| Crystal | Symmetry | System | Method | Remark | Result | lab value |
|---|---|---|---|---|---|---|
| Pd overlayer on Pt/Au(111) held at 150 °C | - | - | RPBE harmonic vibrations | - | M-CO stretch of atop CO 462 cm⁻¹; C-O stretch of atop CO 2053 cm⁻¹ | - |
| RbBiRh2O6 | R-3 | - | PBEsol | - | volume 17.4 Å³/atom | - |
| Na$_{3}$ScBr$_{6}$ | R-3 | - | r2SCAN+rVV10 | - | hole self-trapping energy 0.96 eV; depth of the self-trapped hole's level 2.42 eV | - |
| GaSb doped to 10^20.1 cm⁻³ with zinc, grown at 700 °C in 10^−1 bar of hydrogen with the anion chemical potential a fraction 0.8 of the way from the anion-poor to the anion-rich limit, and subsequently annealed at 400 °C | - | - | HSE (33% exact exchange) defect energies in mass action | - | log10 of the holes per cm³ 20.10; log10 of the solubility per cm³ 20.58; supersaturation -0.292 eV | - |
| CsSbO2 | C2/c | - | r2SCAN+rVV10 | - | volume 23.1 Å³/atom | - |
| palladium homoepitaxy on the (100) surface at a growth temperature of 350 K and a growth rate of 0.05 ML/s | - | - | PBE hop and exchange barriers with kinetic Monte Carlo | - | atoms swapped into the seed 0.0 % | - |
| Th$_{2}$N$_{2}$S | P-3m1 | - | r2SCAN | - | energy of formation -2.27 eV/atom | - |
| CaHgO$_{2}$ | R-3m | gap: HSE06 | the Bethe-Salpeter equation (on r2SCAN's bands) | - | binding energy of the lowest singlet exciton by the Bethe-Salpeter equation 1.057 eV; height of the first bright exciton above the lowest singlet 587 meV; separation of the lowest singlet from the first that isn't dark 275 meV; total oscillator strength of the first bright exciton 1.98 per nm³; best-polarised oscillator strength of the first bright exciton 3.0 per nm³; height of the lowest singlet exciton above the lowest triplet 438.6 meV | - |
| BaCaRuSi | P4/nmm | - | r2SCAN+rVV10 | - | energy of formation -0.48 eV/atom | - |
| ZrGa$_{2}$Al | I-4m2 | (112)-oriented surface | r2SCAN | - | work function 3.80 eV | - |
| SrTi$_{2}$Al$_{20}$ | Fd-3m | - | r2SCAN | - | net moment 0.00 μB/atom | - |
| antifluorite disodium sulfide | - | - | r2SCAN | - | energy of formation -1.27 eV/atom | formation enthalpy = -1.26 eV/atom (298 K, thermochemical tables) |
| HoRhZn | Pnma | - | r2SCAN | - | energy of formation -0.79 eV/atom | - |
| Ag(100)\|ZnO\|NiO\|ZnO at +0.35% strain | - | - | VASP (PBE+U) | - | work function 3.76 eV; ordering energy 52.2 meV; work of separation 0.340 J/m² | - |
| InAs on In2PAs at +1.5% strain, cation first | - | - | HSE06 with PBE spin-orbit shift and PBE potential alignment | positive if it keeps its carrier in the second material | valence band offset -0.107 eV; conduction band offset -0.252 eV | - |
| LiCu$_{3}$Ge$_{2}$O$_{6}$ | C2/m | - | r2SCAN | - | net moment 0.00 μB/atom | - |
| anion-first Al$_{3}$GaP$_{4}$/GaP interface with GaP under +1.9% strain | - | - | VASP (LAK) | positive if it keeps its carrier in the second material | valence band offset 0.486 eV; conduction band offset -0.193 eV | - |
| Tl$_{3}$TaTeS$_{3}$ | R3m | - | r2SCAN+rVV10 | - | net moment 0.00 μB/atom | - |
| Na$_{3}$DyCl$_{6}$ | P2$_{1}$/c | - | r2SCAN+rVV10 | - | density 3.04 g/cm³; energy above competing phases 7 meV/atom | - |
| thallium(I) orthoborate | P6$_{3}$/m | - | HSE06 | - | computed least direct gap 2.27 eV | - |
| BaPdH | Cmcm | (111)-oriented surface | r2SCAN | - | surface energy 0.25 J/m2 | - |
| Ba$_{2}$ZnCl$_{6}$ | P2$_{1}$ | - | r2SCAN+rVV10 | - | density 3.77 g/cm³; energy above competing phases 19 meV/atom; cohesive energy 4.03 eV/atom | - |
| Ru$_{2}$ZrSb | I4/mmm | - | r2SCAN | the magnetic order is undecided | largest atomic moment 0.53 μB; magnetisation 0.17 T; size of the spin polarisation at Fermi level 100 %; lead of parallel spins over the best other order 3 meV per magnetic atom | - |
| kuksite (Pb$_{3}$Zn$_{3}$TeO$_{6}$(PO$_{4}$)$_{2}$) | - | - | r2SCAN | - | volume 13.8 Å³/atom | volume = 13.74 Å³/atom (293 K, diffraction) |